Computed values

Task: estimate the DFT-HSE06 result for zinc silicon nitride (ZnSiN2) [#160].
Answer: computed max. energy gap near EF 1.982 eV and computed energy of the lowest unoccupied state relative to the highest occupied state 1.982 eV

Q: What does DFT-HSE06 give for ordered Sn0.5Ge0.5O2 [#30]?
A: The computed max. energy gap near EF is 3.198 eV and the computed energy of the lowest unoccupied state relative to the highest occupied state is 3.198 eV.

Task: estimate the DFT-HSE06 result for GaInPAs [#156].
Answer: computed max. energy gap near EF 1.026 eV and computed energy of the lowest unoccupied state relative to the highest occupied state 1.026 eV

Q: What does DFT-HSE06 give for CdPSe3 [R-3]?
A: The computed max. energy gap near EF is 2.166 eV and the computed energy of the lowest unoccupied state relative to the highest occupied state is 2.166 eV.
When CdPSe3 (R-3) is measured, the band gap is 2.28 eV (rhombohedral).

Q: What does DFT-HSE06 give for CaV2O6 [C2/m]?
A: The computed max. energy gap near EF is 4.317 eV and the computed energy of the lowest unoccupied state relative to the highest occupied state is 4.317 eV.

Q: What does DFT-PBEsol give for a Ba-on-Rb substitution (next to 4 As, 4 Ca, 4 Rb and 2 Sb) in Ca2Rb2AsSb [#99] (25% Ba doping, +1.5% biaxial strain in the (001) plane)?
A: The computed max. energy gap near EF is 1.296 eV and the computed energy of the lowest unoccupied state relative to the highest occupied state is 0.000 eV.

Task: estimate the DFT-PBEsol result for ordered Ge1.5Si1.5N4 [#44].
Answer: computed max. energy gap near EF 1.989 eV and computed energy of the lowest unoccupied state relative to the highest occupied state 1.989 eV

Task: estimate the HSE06+D4 result for Mg2Zn3O5 [Imm2].
Answer: computed max. energy gap near EF 3.225 eV and computed energy of the lowest unoccupied state relative to the highest occupied state 3.225 eV
In the lab, Zn0.6Mg0.4O (alloy, wurtzite, P63mc) shows an optical gap of 4.35 eV (film, 298 K, approximate, excitonic absorption edge, barrier layers, optical transmittance).

Q: What does PBE0 give for a Sb-on-Te substitution in ordered MoS1.5Te0.5 [#156] (site fraction 1/4)?
A: The computed max. energy gap near EF is 0.474 eV and the computed energy of the lowest unoccupied state relative to the highest occupied state is 0.000 eV.

Task: estimate the PBEsol+D3(BJ) result for a C-on-N substitution (site 1 of 2) in β-trisilicon tetranitride (site fraction 1/16).
Answer: computed max. energy gap near EF 2.531 eV and computed energy of the lowest unoccupied state relative to the highest occupied state 0.252 eV
Experimentally, undoped Si3N4 (Fd-3m) has a band gap of 4.85 eV (powder, soft X-ray emission and absorption).

Task: estimate the DFT-r2SCAN result for TiSiN2O [#9].
Answer: computed max. energy gap near EF 2.869 eV and computed energy of the lowest unoccupied state relative to the highest occupied state 2.869 eV

Task: estimate the HSE06@PBE result for a neutral Se-on-S antisite in SnSSe [#74] (supercell of 24 atoms).
Answer: computed max. energy gap near EF 1.075 eV and computed energy of the lowest unoccupied state relative to the highest occupied state 1.075 eV
In experiments on SnSSe (alloy, P-3m1), the band gap is 1.59 eV (nanostructure, diffuse reflectance).